La15Pt44B16 (I4mm) by r²SCAN → magnetic moment 0.0 μB per atom
stannous phosphite (P$\bar{1}$, #2) by r²SCAN → bulk modulus 7 GPa
titanium oxide Ti$_5$O$_7$ (C2/m, #12) by r²SCAN → density 4.79 g/cm³, energy above competing phases 27 meV/atom, cohesive energy 6.69 eV/atom, states at Fermi level 0.43 per eV per atom
lanthanum copper antimonide La$_3$Cu$_3$Sb$_4$ (I$\bar{4}$3d, #220), carriers: holes by HSE → hole mass in HSE06, in the lightest direction 0.59 mₑ, hole mass in HSE06, in the heaviest direction 0.59 mₑ, assured density-of-states mass of the holes in HSE06 1.49 mₑ, complexity factor of the holes in HSE06 4.0, assured complexity factor of the holes in HSE06 4.0, least vertical distance from the holes' band to the next, near its edge, in HSE06 0.00 eV
rubidium magnesium chloride Rb$_3$Mg$_2$Cl$_7$ (I4/mmm, #139) by TDDFT on the F centre (PBE0, in an embedded cluster) → splitting of the F centre's band by TDDFT 0.93 eV
vanadium tungsten antimonide VWSb (P4/nmm, #129) by r²SCAN → volume 19 Å³ per atom
Na$_3$HI$_2$ (C2/c, #15) by r2SCAN+rVV10 → density 3.30 g/cm³, energy above competing phases 29 meV/atom, cohesive energy 2.49 eV/atom
Ba$_{23}$HgSb$_8$(BO$_3$)$_8$(11$\bar{2}$2) slab (P3m1, #156) by r²SCAN (remark: may be polar) → surface energy 0.7 J/m²
Ni2BeSi2 (P4/mmm) by r²SCAN → volume 11 Å³ per atom
MgNiAl6Nb2V6O32 (R3) by r2SCAN+rVV10 → volume 12 Å³ per atom
iron cobalt arsenide FeCoAs (F$\bar{4}$3m, #216), compare: mixture by PBEsol against the same mixture relaxed again → energy in PBEsol above the mixture of its competing phases 55 meV per atom
nickel platinum germanide Ni$_3$PtGe$_4$ (Pm, #6), (011) face by r²SCAN → adsorption energy of whole H2O in r2SCAN -0.26 eV
Be3GaAlSi6O18 (P-31c) by r²SCAN → formation energy -3.0 eV per atom
Be2PN3 (Cmc21) by r²SCAN → bulk modulus 231 GPa
vanadium diphosphide (I4/mcm, #140) by r²SCAN → density 4.51 g/cm³, energy above competing phases 134 meV/atom, cohesive energy 4.34 eV/atom, states at Fermi level 0.17 per eV per atom; vs expt.: VP2 (C2/m): density = 4.557 g/cm³ (X-ray)
zirconium tin selenide ZrSn$_2$Se$_4$ (Pbam, #55) by r2SCAN+rVV10 → formation energy -0.9 eV per atom
Sr3SnO (P63/mmc) by HSE → formation energy -1.5 eV per atom
sodium lithium fluoride NaLiF$_2$ (Pnma, #62) by r²SCAN → magnetic moment 0.0 μB per atom
lanthanum bismuth selenide La$_3$BiSe$_3$ (R3c, #161), elements: metals by r2SCAN+rVV10 → energy of the cheapest swap of two unlike atoms 6.00 eV
LiAlSiO$_4$ (Pnma, #62) by r²SCAN → volume 9 Å³ per atom; vs expt.: LiAlSiO4 (Pna21): volume = 11.54 Å³/atom (diffraction)
mercury cadmium hafnium oxide HgCdHf$_2$O$_6$ (R3, #146) by HSE → theoretical least direct gap 3.59 eV, theoretical band gap with spin-orbit coupling 3.40 eV, density 9.45 g/cm³, energy above competing phases 76 meV/atom
LiZnBeAlS$_4$ (I$\bar{4}$, #82) by r²SCAN → density 2.72 g/cm³, energy above competing phases 26 meV/atom, cohesive energy 4.04 eV/atom
RbTlLaYSe$_4$ (P2/m, #10) by r2SCAN+rVV10 → shear modulus 24 GPa, Young's modulus 60 GPa
Fe-Ir compound FeIr$_3$ (Pm$\bar{3}$m, #221) by r²SCAN → largest atomic moment 3.21 μB, magnetisation 0.00 T, size of the spin polarisation at Fermi level 0.00 %, lead of parallel spins over the best other order -53 meV per magnetic atom
niobium digermanide (I4/mmm, #139), ISPIN = 1 by r²SCAN → formation energy -0.2 eV per atom; vs expt.: NbGe2 (P6222): formation enthalpy = -0.301 eV/atom (298 K)
titanium tantalum carbide Ti$_3$Ta$_3$C$_5$ (Cm, #8) by r²SCAN → density 9.73 g/cm³, energy above competing phases -6 meV/atom, cohesive energy 7.82 eV/atom, states at Fermi level 0.35 per eV per atom
Ti$_2$BN(112) slab (I4$_1$/amd, #141) by r²SCAN → work function 3.6 eV
PbNbF7 (Pa-3) by HSE → theoretical least direct gap 6.19 eV
Pd-Pt-Hg compound PdPtHg$_2$ (Cmcm, #63), (151) face by r²SCAN → work function 4.6 eV
zinc-blende beryllium polonide (F$\bar{4}$3m, #216) by HSE → theoretical least direct gap 2.52 eV
CrB-type YCo (Cmcm, #63) by r²SCAN → shear modulus 31 GPa, Young's modulus 80 GPa
tungsten iridium boride W$_4$IrB$_4$ (C2/m, #12), (112) face by r²SCAN → surface energy 2.4 J/m²